Calculated properties

In experiments on Mg0.25Zn0.75O (alloy, P63mc), the band gap is 3.83 eV (film, optical absorption). At the HSE06+D3(BJ) level, ordered Mg0.25Zn0.75O in Pm, no. 6 shows a calculated bandgap of 3.0 eV.
Experimentally, bulk HfSe2 (P-3m1) has a band gap of 1.1 eV. According to DFT (LDA), a sheet of HfSe2 in P6_3/mmc, no. 194 (4-layer slab) (remark: doubtful: the cell may not be fully relaxed) has a calculated bandgap of 0.0 eV.
According to PBE+D3(BJ), a (110) film of InAs (~9 Å thick) has a calculated bandgap of 0.9 eV.
As measured, bulk MgSiP2 (chalcopyrite, I-42d) has a band gap of 2.34 eV (UV-vis-NIR transmittance). At the DFT-PBE level, the (10-10) surface plane of MgSiP2 in R-3m, no. 166 (7.1 Å thick) shows a calculated bandgap of 0.0 eV.